First-principles data

Formula  Symmetry  Case  Functional  Remark  Result  measured
Hf3Fe6Sn2C  P-3m1  -  DFT-LDA  doubtful: it includes the strain energy of another functional's geometry  heat of formation 0.03 eV atom⁻¹  -
SiO2  P213  +2.4% [110] uniaxial strain  non-SCC DFTB (tight binding)  doubtful  ΔE vs. the undeformed cell -4.386 meV per atom; stress along the uniaxial loading direction (positive for tension) 1.937 GPa  -
anatase TiO2  I41/amd  -  DFT-LDA  without LO-TO splitting  top zone-centre optical mode 643 cm^-1  highest zone-centre phonon = 639 cm⁻¹ (anatase, powder, Raman)
delafossite CuAlO2  R-3m  -  SevenNet-0 (machine-learned potential)  -  energy per atom referenced to the P3m1 structure -445.8 meV per atom  -
TiWSi4  F222  +1.6% biaxial strain in the (001) plane  DFT (r2SCAN)  -  density of states within about 0.2 eV of the Fermi energy 0.288 states/eV per atom  -
MnTiO3  R3c  at 2 GPa  DFT (PBEsol)  -  total magnetic moment per atom 0.00 Bohr magnetons per atom  -
ordered WS1.5Se0.5  Pmm2  -  GFN1-xTB (tight binding)  without LO-TO splitting  top zone-centre optical mode 444 cm^-1  -
LaCuOSe  P4/nmm  (110) biaxial strain, ε = -1%  PBEsol0  -  calculated E_g (direct) 3.319 eV  unstrained LaCuOSe (P4/nmm): band gap = 2.8 eV (direct)
MnNi3F8  P2/m  -  LDA+U  -  total magnetic moment per atom 0.25 Bohr magnetons per atom  -
Sr2ZrHfO6  Amm2  -  DFT (PBEsol)  -  volume per atom 14.0 Å³/atom  -
Mn2InB2  Cmmm  -  DFT (PBEsol)  -  density of states within about 0.2 eV of the Fermi energy 0.734 states/eV per atom  -
VNbSe4  Cmmm  +2% biaxial strain in the (001) plane, other dimensions held  DFT (PBE)  -  total magnetic moment per atom 0.15 Bohr magnetons per atom  -